Computed values

DFT (PBE) predicts that Cd7 S4 Te4 Zn1 [R3m] (+2% axial strain in the [0001] direction) has a mean atomic volume of 29.8 Å³/atom.
DFT (PBEsol) gives Pb5 S5 Se1 Zn1 [P2] a mean atomic volume of 25.6 Å³/atom.
DFT (PBE) gives Co7 Fe2 Ni1 [P3m1] a mean atomic volume of 11.0 Å³/atom.
DFT-LDA gives Br2 Cl3 F3 [Cm] ((001) in-plane biaxial strain of +2.25%) (remark: doubtful: it relaxed to a cell whose proportions differ from the given one's by over 8%) a mean atomic volume of 20.2 Å³/atom.
DFT (PBE) gives Al1 Ga1 O6 Sc2 [R3] a mean atomic volume of 10.6 Å³/atom.
MACE-MPA-0 (machine-learned potential) gives Al1 N6 Sc2 Y3 [P3m1] ((0001) in-plane biaxial strain of -3%) a mean atomic volume of 12.1 Å³/atom.
DFT (PBE) gives karrooite (MgTi2O5) [Cmcm] ((001) in-plane biaxial strain of +1%) a mean atomic volume of 11.8 Å³/atom. Experiment gives unstrained MgTi2O5 (Cmcm) a volume of 11.37 Å³/atom (diffraction).
SevenNet-0 (machine-learned potential) gives O6 Pb2 Ti1 Zr1 [Pmm2] ((010) in-plane biaxial strain of +0.5%) a mean atomic volume of 14.6 Å³/atom.
DFT (r2SCAN) predicts that B2 WMo [Pm-3m] has a mean atomic volume of 15.8 Å³/atom.
DFT (PBE) gives In2 Pb1 Sn1 Sr2 [P3m1] a mean atomic volume of 33.7 Å³/atom.
DFT (PBE) predicts that O8 Si3 Sn1 [Fmm2] has a mean atomic volume of 20.3 Å³/atom.
DFT (PBE) gives Mg2Pt2TlHgSi2 [P3m1] (+1.6% biaxial strain in the (0001) plane) a mean atomic volume of 21.2 Å³/atom.
DFT (PBE) gives Bi3 Sb1 [Cm] a mean atomic volume of 35.7 Å³/atom.
DFT (r2SCAN) gives F4 Hg1 Rb2 [I4/mmm] (P = 1.5 GPa) a mean atomic volume of 20.0 Å³/atom.
DFT (PBEsol) gives SbTaO4 [Cmmm] a mean atomic volume of 13.4 Å³/atom. In the lab, SbTaO4 (Pnna) shows a volume of 13.37 Å³/atom (diffraction).
DFT (r2SCAN) predicts that 6H-SiC [P63mc] has a mean atomic volume of 10.3 Å³/atom. Experiment gives it a volume of 10.36 Å³/atom (6-layer polytype, diffraction).
DFT (PBE) gives SnGeSi4 [P3m1] (+1.5% uniaxial strain along [1-100]) a mean atomic volume of 23.5 Å³/atom.
SevenNet-0+D3(BJ) (machine-learned potential) gives Cu2CdSnO4 [C2/m] (-1.2% biaxial strain in the (100) plane) a mean atomic volume of 13.9 Å³/atom.
DFT (r2SCAN) gives Si8C5Ge3 [Cm] (+1.2% uniaxial strain along [001]) a mean atomic volume of 13.8 Å³/atom.
DFT (PBEsol) predicts that ZrGeO4 [Cmmm] has a mean atomic volume of 11.1 Å³/atom. In the lab, ZrGeO4 (I41/a) shows a volume of 10.41 Å³/atom (diffraction).
PBE+D3(BJ) predicts that Ge1 Se2 [P-3m1] has a mean atomic volume of 22.2 Å³/atom.
PBE+U gives Sr3CrAlO6 [R-3c] a mean atomic volume of 13.3 Å³/atom.
DFT (r2SCAN) gives Pb4Nb2O9 [P-3m1] a mean atomic volume of 15.9 Å³/atom.
LAK gives Al2 Ga1 In1 N4 [Cm] a mean atomic volume of 12.2 Å³/atom.
CHGNet 0.3.0 (machine-learned potential) predicts that PtVSi [P63/mmc] (-1.5% biaxial strain in the (0001) plane) has a mean atomic volume of 14.1 Å³/atom.
AM05 predicts that Ni3 Pt1 Si4 [Pm] has a mean atomic volume of 12.5 Å³/atom.
DFT (PBEsol) gives S1 Se2 Sn5 Te2 [Imm2] a mean atomic volume of 27.7 Å³/atom.
DFT (PBE) gives Ge2 Hf1 Si6 Ti3 [P2] ((001) in-plane biaxial strain of +1.5%) a mean atomic volume of 15.6 Å³/atom.
SevenNet-l3i5+D3(BJ) (machine-learned potential) gives O4 Si1 Ti1 [P2] (-1.6% axial strain in the [010] direction) a mean atomic volume of 15.1 Å³/atom.
DFT (PBE) predicts that K2VNbO6 [Fm-3m] has a mean atomic volume of 12.1 Å³/atom.
PET-OMat-S (machine-learned potential) gives Fe1 La1 Na1 O6 Ta1 [F-43m] (P = 6 GPa) a mean atomic volume of 11.5 Å³/atom.
DFT (PBE) gives Bi4 Co3 Lu3 [I-43d] a mean atomic volume of 22.3 Å³/atom.